Computed values

With DFT (r2SCAN), we obtain for MgGeB2O6 (R-3, No. 148) (temperature: 300) a κL along the highest-κ direction at room temperature (r2SCAN, BTE) of 21.76 W/m-K, a direction-averaged phonon thermal conductivity of the isotopically pure crystal at room temperature from the Boltzmann transport equation with r2SCAN of 19.72 W/m-K, a 4ph scattering rate Γ_4ph normalised by the total rate for heat-carrying modes at room temperature (BTE with r2SCAN force constants) of 2.9 %, a phonon mean-free-path at a normalised accumulated thermal conductivity of 0.5 at room temperature (Peierls–Boltzmann equation, r²SCAN) of 40.4 nm, a BTE-calculated LTC along the a axis at room temperature using r2SCAN of 21.76 W/m-K and a b-axis lattice thermal conductivity at room temperature from the Boltzmann transport equation with r2SCAN of 21.76 W/m-K.
Calculations on FeIrSb5Te (C2/m) (temperature: 300, grain: 50) with hybrid DFT (HSE06) (remark: k-mesh untested) yield a κph at room temperature along the most thermally conductive direction, from the BTE at the HSE06 level of 14.68 W/m-K, an isotopically pure mean κL at room temperature (HSE06, BTE) of 14.14 W/m-K, an aa component of the lattice thermal conductivity tensor at room temperature (phonon Boltzmann equation, DFT-HSE06) of 14.45 W/m-K, a b-axis lattice thermal conductivity at room temperature (HSE06, phonon BTE) of 13.85 W/m-K and a BTE-predicted c-direction phonon thermal conductivity κph at room temperature in HSE06 of 13.46 W/m-K.
With r²SCAN+rVV10, we obtain for a (11-20) slab of CuSiPS (R3m, No. 160) an ionization potential (IP) of 5.1 eV.
Calculations on SnSi4 (Cmcm, No. 63) with DFT (r2SCAN) yield a formation energy of 0.1 eV per atom.
With r²SCAN+DMFT at 600 K with a fixed double counting, paramagnetic, with an assumed rate for phonons, we obtain for Fe11Ta9Sb10 (P-4m2, No. 115) (double counting: fixed, bands: r2scan, kelvin: 600) a ρ(T = 600 K) calculated within DMFT of 2332 micro-ohm cm and a DMFT thermopower in the paramagnetic state at 600 K of -35 μV K⁻¹.
Calculations on gallium monoxide (GaO) (P42/m, No. 84) with r²SCAN with independent particles and HSE06's gap, at long wavelengths yield a long-wavelength birefringence in the independent-particle approximation of 0.025 and a static refractive index in the independent-particle approximation of 1.89.
Calculations on Rb2Na2Sn2Sb2BrCl (P-3m1) with Boltzmann equation in r²SCAN+rVV10 yield an off-diagonal share of the lattice thermal conductivity at room temperature from r2SCAN Boltzmann transport of 9.13 %, a κL anisotropy (max/min) at room temperature from the r²SCAN phonon BTE of 1.88, a lattice thermal conductivity along the least conductive direction at room temperature (BTE, r2SCAN) of 0.78 W/m-K, an average relative linewidth ⟨Γ/ω⟩ at room temperature from the r2SCAN phonon Boltzmann equation of 3.64 % and a lattice thermal conductivity (κxx + κyy + κzz)/3 at room temperature (r2SCAN, BTE) of 1.25 W/m-K.
With r²SCAN, of the electrons alone, at long wavelengths, we obtain for CaGeN2 (Pca21, No. 29) a double refraction of 0.095 and a n of 2.252.
With Ziman's formula (on r²SCAN's electron-phonon coupling, with PBEsol's spin-orbit correction), we obtain for Ac5InTe4 (I4/m) (spin-orbit: if heavy) a r2SCAN phonon-limited temperature coefficient of resistivity α at room temperature with any correction for spin-orbit coupling of 0.342 % per K.
With DFT (r2SCAN), we obtain for CsAuSi2Br6 (Pa-3) a bulk modulus K of 8 GPa.
Calculations on Zn4CdO5 (P-4m2, No. 115) (temperature: 300) with DFT (r2SCAN) yield a 4ph scattering rate Γ_4ph normalised by the total rate for heat-carrying modes at room temperature (BTE with r2SCAN force constants) of 12.8 % and a phonon mean-free-path at a normalised accumulated thermal conductivity of 0.5 at room temperature (Peierls–Boltzmann equation, r²SCAN) of 17.7 nm.
Calculations on the (111) surface of β-TaON (P21/c) with DFT (r2SCAN) yield a surface energy per unit area of 1.6 J m-2.
Calculations on AlGaSb2 (P-4m2, No. 115) with PBEsol, with the gap widened to HSE06's yield an electronic part of the relative permittivity after widening the bandgap to that of HSE06 of 12.1 and a static relative permittivity εr with the bandgap opened to match HSE06 of 13.4.
With hybrid DFT (HSE06), we obtain for hexagonal gadolinium oxide a largest site-resolved magnetic moment of 6.85 μ_B, a net magnetization of 0.00 T and an energy gain of the FM state over the most stable alternative spin configuration of -3 meV per magnetic atom.
With DFT (r2SCAN), we obtain for Pd2LiH4 (Cmcm, No. 63) an atomic volume of 8 A^3/atom.
Calculations on a (310) slab of Al4CuBSe8 (F-43m, No. 216) with DFT (r2SCAN) yield a surface energy per unit area of 0.2 J m-2.
Calculations on a (100) slab of Al2Cr3Ge4 (Pmmn, No. 59) with DFT (r2SCAN) yield a surface energy per unit area of 1.3 J m-2.
With DFT (PBEsol), we obtain for the (0001) surface of La2AlI3 (P-3m1) a surface energy per unit area of 0.0 J m-2.
In the lab, Y2O3 (Ia-3) shows a volume of 14.89 Å³/atom (diffraction). Calculations on Gd2S3-type Y2O3 (Pnma) with DFT (r2SCAN) yield an atomic volume of 13 A^3/atom.
With DFT (r2SCAN), we obtain for Sc2PdPtBiSb (I212121) (temperature: 300, grain: 50) a κph ∥ c (300 K, BTE, r2SCAN) of 6.84 W/m-K and a proportion of κ_lat remaining with grain-boundary scattering in 50 nm grains at room temperature (r²SCAN meta-GGA) of 37 %.
Measurements on Cu2S (chalcocite, orthorhombic) find a band gap of 1.2 eV (direct). With r²SCAN's bands with HSE06's correction to the gap (with spin-orbit coupling), we obtain for Cu2S (P43212) (temperature: 600, carriers: holes, doping: 19) a theoretical band gap with SOC of 1.45 eV.
With r²SCAN+U, we obtain for NiTiB2O6 (R-3, No. 148) a formation energy of -2.6 eV per atom.
With r²SCAN, from the optical spectrum, we obtain for In2Ga3O7 (P63/mmc) a ħω_p (Drude) of 3.02 eV.
With r²SCAN+U, we obtain for Pb2CrOsO6 (R-3) a ρ_calc of 10.26 g/cm^3 and a formation energy with respect to competing phases of 56 meV/atom.